{"compound": "Hf2ZrS4Se2", "space_group": "P-3m1", "method": "revPBE0", "computed min. direct gap [eV]": 2.428}
{"compound": "tetragonal MgO₁₀", "space_group": "P4/mmm", "method": "r²SCAN+D3(BJ)", "remark": "without LO-TO splitting", "highest-frequency Γ mode without LO–TO splitting [1/cm]": 1542}
{"compound": "rhombohedral C₄Pb₅Si", "space_group": "R3m", "method": "rev-vdW-DF2", "cell volume per atom [Å³ per atom]": 19.2}
{"compound": "cubic BaBiHgK", "space_group": "F4̄3m", "method": "PBEsol", "remark": "doubtful", "static dielectric constant κ": 32.9}
{"compound": "cubic K₂O₆TaZr", "space_group": "Fm3̄m", "system": "(001) biaxial strain, ε = +2.25%", "method": "HSEsol", "computed band gap [eV]": 0.00}
{"compound": "orthorhombic Al₇Ti₂", "space_group": "Fmmm", "method": "EAM (force field)", "B_0 [GPa]": 62}
{"compound": "tetragonal Ag₂AlS₄Tl", "space_group": "I4̄", "method": "PBEsol", "computed band gap [eV]": 0.44}
{"compound": "orthorhombic C₄H₆I₂N₂Zn", "space_group": "Cmcm", "system": "at 0.5 GPa", "measured": "C4H6I2N2Zn (Cmcm): a = 8.705, b = 11.391, c = 10.512 Å (220 K, diffraction, on the paper's own axes)", "method": "r²SCAN+D3(BJ)", "unit-cell edge length a [angstrom]": 8.464, "cell parameter along the b axis [angstrom]": 10.87, "c [angstrom]": 10.47, "calculated density [g/cm3]": 2.766, "average nearest-neighbor distance [angstrom]": 1.358, "min. H–1NN distance [angstrom]": 1.087}
{"compound": "tetragonal FeRu₂V₅", "space_group": "I4/mmm", "system": "[001] axis strained uniaxially by -1%", "method": "PBEsol", "N(E) within ~0.2 eV of E_F [states/eV per atom]": 0.857, "strain-induced change in total energy [meV atom⁻¹]": 1.566, "applied uniaxial stress (σ > 0 for tension) [GPa]": -3.734}
{"compound": "monoclinic PdSi₃Zr₃", "space_group": "C2/m", "system": "(001) biaxial strain, ε = +3%", "method": "r2SCAN", "cell volume per atom [Å³ per atom]": 17.9}
{"compound": "cubic Cs₂F₆Pb", "space_group": "Fm3̄m", "system": "in the Cs₂SnF₆ lattice", "method": "GW (G0W0@HSE06)", "computed min. direct gap [eV]": 8.063}
{"compound": "trigonal LaO₁₂Sb₂Sn₂Y", "space_group": "P31m", "system": "+2.25% (0001) biaxial strain, out-of-plane dimension fixed", "method": "r²SCAN0", "computed band gap [eV]": 4.29}